Simulation summary

Formula  Symmetry  System  experiment  Functional  Remark  Result
MgTiAu4  -  thin (010)-oriented layer, ~9 Å thick ({001} of the parent tetragonal lattice), outermost Au replaced by Ag  -  DFT (PBEsol)  -  work function 4.53 eV
Hf3Se4  C2/m  (110) surface, 13.7 Å film  -  HISS  -  work function 4.10 eV
Ba2InO3Cl  P4/nmm  -  -  hybrid DFT (HSE06)  -  volume 19.3 Å³ per atom
Bi3SbO2S4  Cm  -  -  DFT (PBEsol)  -  volume 22.0 Å³ per atom
V3Ru  Cmcm  (001) surface plane, 4.2-Å-thick slab  -  vdW-DF3-opt1  -  density of states within about 0.2 eV of the Fermi level 1.501 states/eV per atom
Cd2HgO3  Imm2  (010) surface, 16.2 Å film  -  HISS+SOC  doubtful: it includes the strain energy of another functional's geometry  surface energy 0.83 J/m²
Sr2PdGe2  C2/m  -  -  DFT (PBEsol)  without LO-TO splitting  highest zone-center phonon 240 cm⁻¹
Pt3Ge2Si2  C2/m  -  -  DFT (r2SCAN)  -  lattice constant a 12.29 Å; lattice constant b 3.791 Å; lattice constant c 5.115 Å; density 11.23 g/cm³; mean distance to the nearest neighbour 2.427 Å; β of the conventional cell 102.5 °
Ag3Cu  P4/nmm  -  -  PET-OMAD-S (machine-learned potential)  -  volume 15.3 Å³ per atom
PbSnSTe  Cm  (010) surface, 4.3 Å film  -  HISS  -  electron affinity 3.31 eV
Ga2Te5  I4/m  niobium dopant on a gallium site (Nb_{Ga}), 6.25% Nb doping  Ga2Te5 (I4/m): smallest direct gap 1.36 eV (film, optical absorption corrected for scattering)  hybrid DFT (HSE06)  -  calculated widest gap near the Fermi level 1.143 eV; calculated gap between filled and empty levels 1.143 eV; net spin moment of the cell 2 μB; largest spin moment on one atom 1.453 μB
Mo2VSnS8  P3m1  Bi substituting for Mo (site 1 of 2), 1 in 6  -  vdW-DF-cx  -  density of states within about 0.4 eV of the Fermi level 0.303 states/eV per atom; spin polarisation near the Fermi level -16.60 %; largest spin moment on one atom 0.856 μB
Mg5Ni  P-62m  cobalt dopant on a nickel site (Co_{Ni}), substituted fraction x = 1/6  -  hybrid DFT (HSE06)  -  density of states within about 0.4 eV of the Fermi level 0.319 states/eV per atom; spin polarisation near the Fermi level -0.41 %; largest spin moment on one atom 2.090 μB
Ba2NH  P-3m1  sulfur dopant on a nitrogen site (S_{N}), substituted fraction x = 1/9  -  DFT (r2SCAN)  -  lattice constant a 3.956 Å; lattice constant c 7.003 Å; mean distance from the doped site to its 6 nearest neighbours 2.978 Å; change in volume per atom 3.235 %
MnSnSe4  P2/m  nanosheet, layer count 1  -  PET-OMat-S (machine-learned potential)  doubtful: it includes the strain energy of another functional's geometry  formation energy -0.39 eV per atom
In3GaAl4N8  Pm  neutral vacant aluminum site (Va_{Al}) (site 3 of 4), supercell of 32 atoms  -  MS-PBEl  -  net spin moment of the cell 3 μB; largest spin moment on one atom 0.537 μB
Mn3Co4Ga  I4/mmm  (100) surface plane, 4.0-Å-thick slab  -  hybrid DFT (HSE06)  -  calculated band gap 0.00 eV
W4Pt5Cu  P4/mmm  -  -  DFT (PBEsol)  -  elastic constant C33 435.7 GPa; elastic constant C44 172.9 GPa; Poisson's ratio (Hill average) 0.286; longitudinal speed of sound in a polycrystal 4.958 km/s; transverse speed of sound in a polycrystal 2.714 km/s; elastic Debye temperature 367.5 K
YCuS2  P2_12_12_1  (001) surface plane, 6.2-Å-thick slab  -  DFT-LDA  -  calculated band gap 1.50 eV
ErMn2Si2  I4/mmm  -  ordered moment 8.9 μB (for Er)  DFT (r2SCAN)  -  largest spin moment on one atom 2.613 μB
In6NP2As3  P1  -  -  DFT-LDA  -  calculated gap between filled and empty levels 0.000 eV
InGa4AsSb4  Cm  (010) surface plane, 8.6-Å-thick slab  -  hybrid DFT (HSE06)  -  mean distance to the nearest neighbour 2.589 Å; distance between the film's outermost nuclei 7.418 Å; shortest distance between two atoms 2.444 Å
Mg2ScCu  I4/mmm  (100) surface plane, 4.5-Å-thick slab  -  DFT (PBEsol)  -  density of states within about 0.2 eV of the Fermi level 0.830 states/eV per atom
Co4Ag5Cu3  P3m1  Au substituting for Ag (site 5 of 5), 20% Au  -  DFT (r2SCAN)  -  lattice constant a 2.708 Å; lattice constant c 26.38 Å; mean distance from the doped site to its 12 nearest neighbours 2.871 Å; change in volume per atom 0.620 %
Na4RuH6  R-3c  manganese dopant on a ruthenium site (Mn_{Ru}), substituted fraction x = 1/4  -  DD-PBE0  doubtful: the run may have ended in a false, metastable or unconverged electronic or spin state  calculated widest gap near the Fermi level 2.567 eV; calculated gap between filled and empty levels 0.000 eV
La2Pd4P3  I-4m2  -  -  DFT (PBEsol)  without LO-TO splitting  highest zone-center phonon 382 cm⁻¹
InAl3PAs3  R3m  (11-20) surface plane, 8.1-Å-thick slab  -  HISS  -  calculated band gap 2.18 eV
CaNi3Si2  P6/mmm  zirconium dopant on a calcium site (Zr_{Ca}), substituted fraction x = 1/6  -  SevenNet-0 (machine-learned potential)  -  substitution energy -0.56 eV
CrAsSe  P2_13  (001) surface plane, 12.1-Å-thick slab  -  DFT (r2SCAN)  -  surface energy 0.82 J/m²
V3Ga2C  P4_132  -  -  DFT-LDA  doubtful: it includes the strain energy of another functional's geometry  formation energy -0.44 eV per atom
Cu6GaO8  I4/mmm  nickel dopant on a copper site (Ni_{Cu}), substituted fraction x = 1/12  -  DFT (r2SCAN)  -  density of states within about 0.4 eV of the Fermi level 0.429 states/eV per atom
SrPbCdO2Cl2  Cm  neutral Sr vacancy, 28-atom cell  -  DFT (PBEsol)  doubtful: the moment doesn't fit the electron count, so bands are partly filled on this k-mesh  net spin moment of the cell 1.863 μB; largest spin moment on one atom 0.307 μB